crystal & symmetry & functional & average volume per atom [A^3/atom] & experiment \\
\hline
ordered Mg$_{0.25}$Hg$_{0.25}$Zn$_{0.5}$S & Cm & SevenNet-l3i5 (machine-learned potential) & 22.5 & - \\
AgCu$_{8}$ & C2/m & DFT (r2SCAN) & 12.1 & - \\
Ag$_{6}$GeSO$_{8}$ & I4$_{1}$/amd & MACE-MPA-0 (machine-learned potential) & 14.7 & volume 14.42 Å³/atom (diffraction) \\
Nb$_{2}$MoNi & P4/mmm & DFT (r2SCAN) & 15.5 & - \\
Zr$_{2}$Ti$_{3}$Si$_{4}$ & P2$_{1}$/c & DFT (r2SCAN) & 16.2 & - \\
WC-type VN & - & DFT (r2SCAN) & 8.5 & VN (Fm-3m): volume 8.77 Å³/atom (diffraction) \\
Sr$_{4}$Zn$_{4}$BiAs$_{3}$F$_{4}$ & I4mm & SevenNet-0 (machine-learned potential) & 20.7 & - \\
BaSrAgSbO6 & I-4 & DFT (PBEsol) & 13.9 & - \\
ordered In$_{0.75}$Ga$_{0.25}$Se$_{0.75}$S$_{0.25}$ & Pm & r²SCAN+D3(BJ) & 27.5 & - \\
Sc$_{4}$SbBi$_{3}$ & P2/c & r²SCAN+SOC & 26.6 & - \\
TiNbSb & P4/nmm & r²SCAN+SOC & 18.7 & - \\
Ti$_{2}$PdGe$_{2}$ & P4/mbm & DFT (LDA) & 15.1 & - \\